Simulation summary

Compound & Space group & Case & Theory & Remark & Result & experiment \\
\hline
WMo3SSe7 & Cm & sheet, 1 layer & PBE+D3(BJ) & doubtful & electron affinity 3.85 eV & - \\
ordered Al$_{0.25}$In$_{0.75}$P$_{0.5}$Sb$_{0.5}$ & Fmm2 & - & PET-MAD-S 1.6 (machine-learned potential) & - & formation energy -0.29 eV/atom & - \\
beta-InSe & - & nanosheet, N = 2 layers & PBE+D3(BJ) & - & electron affinity 4.59 eV & InSe (layered, R3m): electron affinity 4.45 eV (few layers) \\
vanadium tungsten carbide (V$_{2}$WC$_{3}$) & P-62c & (10-10)-oriented surface, 4.3 Å slab & PBE & - & work function 4.22 eV & - \\
F$_{6}$Rb$_{2}$Si(110) surface & Fm-3m & 6.1 Å slab & r2SCAN & - & mean distance to the nearest neighbour 1.956 Å; distance between the film's outermost nuclei 5.084 Å; shortest distance between two atoms 1.681 Å & - \\
CsCl-type IRb(110) surface & - & 12.3 Å slab & PBE+D4 & doubtful: it includes the strain energy of another functional's geometry & surface energy 0.18 J/m2 & - \\
ordered In$_{0.6}$Al$_{0.4}$As$_{0.4}$Sb$_{0.6}$(11-20) surface & R3m & 8.9 Å slab & PBE & - & surface energy 0.37 J/m2 & - \\
intermetallic AuIn$_{2}$ & P4/nmm & neutral interstitial O, in the indium-rich limit, using a cell of 24 atoms & r²SCAN+rVV10 & doubtful: it includes the strain energy of another functional's geometry & formation energy -2.30 eV & - \\
BiSSbTe$_{2}$ & R3m & Se on the S site, 1 out of 7 & PBE+D3(BJ) & - & lattice constant a 4.201 Å; lattice constant c 29.19 Å; mean distance from the doped site to its 6 nearest neighbours 3.005 Å; change in volume per atom 0.536 % & - \\
CuBiS2 & Pnma & neutral Bi vacancy, 32-atom cell & PBEsol & - & mean outward shift of the defect site's first shell of neighbours -0.063 Å; largest shift of a host atom 0.223 Å & - \\
AsBrZr & P3m1 & nanosheet, N = 3 layers & HSEsol & doubtful & ionization potential 3.98 eV & - \\
ordered In$_{0.2}$Ga$_{0.8}$As$_{0.8}$Sb$_{0.2}$(11-20) surface & R3m & 6.2 Å slab & PBEsol & - & surface energy 0.61 J/m2 & - \\
Na$_{6}$OS$_{5}$ & P31m & neutral S vacancy (site 2 of 3), 36-atom simulation cell & HSE06@PBE & - & theoretical widest gap near the Fermi level 2.452 eV; theoretical gap between filled and empty levels 2.452 eV & - \\
tantalum nickel sulfide (Ta$_{2}$NiS$_{5}$) & Cmcm & - & PBE+D3(BJ) & - & volume 18.9 Å³/atom & - \\
tantalum carbide (TaC) & F-43m & N on the C site, 1 out of 16 & PBEsol & - & density of states within about 0.4 eV of the Fermi level 0.379 states/eV per atom & - \\
α-Zr & P63/mmc & (10-10) surface, 16.5 Å film & RPBE & - & density of states within about 0.2 eV of the Fermi level 1.198 states/eV per atom & - \\
intermetallic TiNbAl$_{6}$ & C2/m & - & PBEsol & - & lattice constant a 9.391 Å; lattice constant b 3.815 Å; lattice constant c 7.637 Å; β of the conventional cell 114.1 ° & - \\
β-Si3N4 & P63/m & (0001) surface, 5.8 Å film & HSE06@PBE & - & theoretical band gap 3.72 eV & bulk Si3N4 (c (cubic), Fd-3m): band gap 4.8 eV \\
L12 Cu$_{3}$Pt(111) surface & - & 10.6 Å slab & PET-OMat-S (machine-learned potential) & - & surface energy 1.47 J/m2 & - \\
ordered Sn$_{0.5}$Si$_{0.5}$O$_{2}$(110) surface & C222$_{1}$ & 15.3 Å slab & r2SCAN & - & electron affinity 5.40 eV & - \\
ThCr2Si2-type As$_{2}$BaRh$_{2}$(101) surface & - & 11.5 Å slab & r2SCAN & - & density of states within about 0.2 eV of the Fermi level 0.468 states/eV per atom & - \\
lithium silver chloride (LiAgCl$_{2}$) & R3m & Mg on the Ag site, doped with 14.3% magnesium & PBE & - & theoretical widest gap near the Fermi level 2.190 eV; theoretical gap between filled and empty levels 0.000 eV & - \\
Ag & - & - & RPBE & - & density of states within about 0.4 eV of the Fermi level 0.286 states/eV per atom & - \\
intermetallic Fe$_{3}$Co$_{2}$NiSn$_{6}$ & Cmmm & - & PBE & - & density 8.231 g/cm³; mean distance to the nearest neighbour 2.631 Å; lattice constant a 5.337 Å; lattice constant b 9.106 Å; lattice constant c 8.770 Å; mean distance from Co to its 10 nearest neighbours 2.639 Å & - \\